Computed values

compound; symmetry; method; remark; result; measured
Dy3NiGe2; Pnma; r2SCAN meta-GGA; "4f moments left out; the magnetic order is undecided"; "maximum local moment m_max 0.08 Bohr magnetons; saturation magnetization 0.07 T; spin polarization ratio at the Fermi energy (absolute value) 9 %"; -
Fe3OF5; Cmmm; r2SCAN+U; -; "maximum local moment m_max 3.92 Bohr magnetons; saturation magnetization 0.11 T; energy change from FM to the most stable non-FM ordering -80 meV per magnetic atom"; -
Li3Ni7TiO11; P1; r2SCAN meta-GGA; -; "maximum local moment m_max 1.60 Bohr magnetons; energy change from FM to the most stable non-FM ordering -76 meV per magnetic atom"; -
Th5OsTe4; P4/m; r2SCAN+rVV10; the magnetic order is undecided; "maximum local moment m_max 0.33 Bohr magnetons; saturation magnetization 0.10 T; spin polarization ratio at the Fermi energy (absolute value) 10 %"; -
Ag5Ni2V3O12; C2; r2SCAN+U; -; "maximum local moment m_max 1.66 Bohr magnetons; saturation magnetization 0.00 T; energy change from FM to the most stable non-FM ordering -3.7 meV per magnetic atom"; -
goethite (FeO(OH)); Pnma; r2SCAN+rVV10; -; "maximum local moment m_max 3.75 Bohr magnetons; saturation magnetization 0.00 T; energy change from FM to the most stable non-FM ordering -261 meV per magnetic atom"; ordered moment 3.64 μB (for Fe, 64.8 K, neutron powder diffraction), saturation magnetisation 0.0025 T (α, goethite, 298 K, approximate, weak ferromagnetism of antiferromagnet)
cubic strontium molybdenum trioxide; Pm-3m; r2SCAN meta-GGA; -; "maximum local moment m_max 0.77 Bohr magnetons; saturation magnetization 0.00 T; spin polarization ratio at the Fermi energy (absolute value) 0.00 %; energy change from FM to the most stable non-FM ordering -98 meV per magnetic atom"; -
K2NiF5; P4/mmm; r2SCAN+U; -; "maximum local moment m_max 0.91 Bohr magnetons; saturation magnetization 0.00 T; energy change from FM to the most stable non-FM ordering -81 meV per magnetic atom"; -
CuTiO3 (copper(II) titanate); C2/m; r2SCAN+U; -; "maximum local moment m_max 0.68 Bohr magnetons; saturation magnetization 0.00 T; energy change from FM to the most stable non-FM ordering -4 meV per magnetic atom"; -
CoFe2S4; Imma; r2SCAN meta-GGA; -; "maximum local moment m_max 3.43 Bohr magnetons; saturation magnetization 0.04 T; spin polarization ratio at the Fermi energy (absolute value) 6 %; energy change from FM to the most stable non-FM ordering -156 meV per magnetic atom"; -
Fe5B6; Cmmm; r2SCAN meta-GGA; -; "maximum local moment m_max 1.90 Bohr magnetons; saturation magnetization 1.22 T; spin polarization ratio at the Fermi energy (absolute value) 44 %; energy change from FM to the most stable non-FM ordering 7 meV per magnetic atom"; -
Ba3Mn7O10; Cmcm; r2SCAN+U; -; "maximum local moment m_max 4.09 Bohr magnetons; saturation magnetization 0.00 T; energy change from FM to the most stable non-FM ordering -81 meV per magnetic atom"; -
Li4CoH4; I4/m; r2SCAN meta-GGA; -; "maximum local moment m_max 1.06 Bohr magnetons; saturation magnetization 0.16 T; spin polarization ratio at the Fermi energy (absolute value) 100 %; energy change from FM to the most stable non-FM ordering 43 meV per magnetic atom"; -
TlMnBr3; Pnma; HSEsol; -; "maximum local moment m_max 4.51 Bohr magnetons; saturation magnetization 0.00 T; energy change from FM to the most stable non-FM ordering -37 meV per magnetic atom"; -
Gd2CuTiO6; Pmc21; r2SCAN+U; the magnetic order is undecided; "maximum local moment m_max 6.86 Bohr magnetons; saturation magnetization 0.03 T; energy change from FM to the most stable non-FM ordering -6 meV per magnetic atom"; -
La3Al2I4; P21/m; r2SCAN meta-GGA; -; "maximum local moment m_max 0.41 Bohr magnetons; saturation magnetization 0.05 T; spin polarization ratio at the Fermi energy (absolute value) 12 %"; -
TiNb2As2Te2; P-3m1; r2SCAN+rVV10; the magnetic order is undecided; "maximum local moment m_max 0.41 Bohr magnetons; saturation magnetization 0.06 T; spin polarization ratio at the Fermi energy (absolute value) 11 %; energy change from FM to the most stable non-FM ordering 1 meV per magnetic atom"; -
HfTa2Fe3Sb3; Imm2; r2SCAN meta-GGA; -; "maximum local moment m_max 0.88 Bohr magnetons; saturation magnetization 0.00 T; spin polarization ratio at the Fermi energy (absolute value) 0.00 %; energy change from FM to the most stable non-FM ordering -6 meV per magnetic atom"; -
VWP4; Cm; r2SCAN meta-GGA; -; "maximum local moment m_max 0.45 Bohr magnetons; saturation magnetization 0.08 T; spin polarization ratio at the Fermi energy (absolute value) 6 %; energy change from FM to the most stable non-FM ordering 9 meV per magnetic atom"; -
Ta3CrFe4Sb4; P-43m; r2SCAN meta-GGA; -; "maximum local moment m_max 2.91 Bohr magnetons; saturation magnetization 0.06 T; spin polarization ratio at the Fermi energy (absolute value) 100 %; energy change from FM to the most stable non-FM ordering 12 meV per magnetic atom"; -
CaLaCo2H6; Fm-3m; r2SCAN meta-GGA; -; "maximum local moment m_max 1.19 Bohr magnetons; saturation magnetization 0.00 T; spin polarization ratio at the Fermi energy (absolute value) 0.00 %; energy change from FM to the most stable non-FM ordering -239 meV per magnetic atom"; -
FeBe2Al4; Cmmm; r2SCAN meta-GGA; -; "maximum local moment m_max 0.34 Bohr magnetons; saturation magnetization 0.03 T; spin polarization ratio at the Fermi energy (absolute value) 33 %; energy change from FM to the most stable non-FM ordering 6.3 meV per magnetic atom"; -
MnO2 (manganese(IV) oxide); Pbcn; r2SCAN+U; -; "maximum local moment m_max 2.51 Bohr magnetons; saturation magnetization 0.00 T; energy change from FM to the most stable non-FM ordering -13 meV per magnetic atom"; MnO2 (rutile, P42/mnm): ordered moment 2.34 μB (for Mn, neutron scattering)
Ti2TcFe; Fm-3m; r2SCAN meta-GGA; -; "maximum local moment m_max 1.39 Bohr magnetons; saturation magnetization 0.10 T; spin polarization ratio at the Fermi energy (absolute value) 40 %; energy change from FM to the most stable non-FM ordering 54 meV per magnetic atom"; -
Li2NiIr2Zn; Cm; r2SCAN meta-GGA; the magnetic order is undecided; "maximum local moment m_max 0.41 Bohr magnetons; saturation magnetization 0.10 T; spin polarization ratio at the Fermi energy (absolute value) 51 %; energy change from FM to the most stable non-FM ordering 1.8 meV per magnetic atom"; -
Sr2CaMn6O9; Immm; r2SCAN+U; -; "maximum local moment m_max 3.98 Bohr magnetons; saturation magnetization 0.00 T; energy change from FM to the most stable non-FM ordering -116 meV per magnetic atom"; -
NdZrCrB6; Pbam; r2SCAN meta-GGA; 4f moments left out; "maximum local moment m_max 1.66 Bohr magnetons; saturation magnetization 0.00 T; spin polarization ratio at the Fermi energy (absolute value) 0.00 %; energy change from FM to the most stable non-FM ordering -73 meV per magnetic atom"; -
Li5Zn2Ni3In5O15; Cm; r2SCAN meta-GGA; -; "maximum local moment m_max 1.63 Bohr magnetons; saturation magnetization 0.00 T; energy change from FM to the most stable non-FM ordering -35 meV per magnetic atom"; -
Sr2EuNb4O8Te; P21/m; r2SCAN meta-GGA; the magnetic order is undecided; "maximum local moment m_max 6.65 Bohr magnetons; saturation magnetization 0.33 T; energy change from FM to the most stable non-FM ordering 0.0 meV per magnetic atom"; -
CaFeF5; P21/c; r2SCAN+U; -; "maximum local moment m_max 4.03 Bohr magnetons; saturation magnetization 0.00 T; energy change from FM to the most stable non-FM ordering -36 meV per magnetic atom"; -
Ru2FeSi; Fm-3m; r2SCAN meta-GGA; -; "maximum local moment m_max 3.21 Bohr magnetons; saturation magnetization 0.94 T; spin polarization ratio at the Fermi energy (absolute value) 80 %; energy change from FM to the most stable non-FM ordering 107 meV per magnetic atom"; ordered moment 3.7 μB (Heusler, L21/B2, for Fe, 4.2 K)
MgMnPt2O6; R3; r2SCAN+U; -; "maximum local moment m_max 4.10 Bohr magnetons; saturation magnetization 0.00 T; energy change from FM to the most stable non-FM ordering -7 meV per magnetic atom"; -